First-principles data

1. Al1 In1 N2 in P3m1, (0001) biaxial strain, ε = -1%: DFT (LDA) volume 12.5 Å³/atom
2. Sb2STe2 in R3m, -0.5% biaxial strain in the (0001) plane: PET-MAD-S 1.6+D3(BJ) (machine-learned potential) volume 29.4 Å³/atom
3. As2 In4 P1 Sb1 in Cm: GFN1-xTB (tight binding) volume 28.2 Å³/atom
4. Ir1 Mn3 in P6$_{3}$/mmc: DFT (PBE) volume 11.7 Å³/atom
5. Co1 Cu1 F6 Ni1 in P4$_{2}$nm: PBE+U volume 11.7 Å³/atom
6. Hg1 Se2 Zn1 in P3m1, (10-10) biaxial strain, ε = -0.8%: DFT (r2SCAN) volume 25.8 Å³/atom
7. hexagonal LaCl$_{3}$, at 2 GPa: DFT (PBEsol) volume 24.5 Å³/atom
8. Ta1 V1 W2 in P2/m: PET-OMat-S (machine-learned potential) volume 16.0 Å³/atom
9. Ga2Al2P3As in Pm, +2.4% biaxial strain in the (100) plane: DFT (PBEsol) volume 21.7 Å³/atom
10. Al1 Cu1 in Pmmn: PBE+D3(BJ) volume 13.1 Å³/atom; vs experiment: Al1 Cu1 (C2/m): volume 14.03 Å³/atom (diffraction)
11. Al1 In4 Sb5 in R3m: DFT (PBEsol) volume 33.5 Å³/atom
12. cubic CsO$_{4}$Cl in F-43m, under uniaxial strain of -0.5% in the [110] direction: DFT (LDA) volume 18.4 Å³/atom; vs experiment: unstrained CsO4Cl (F-43m): volume 21.01 Å³/atom (diffraction)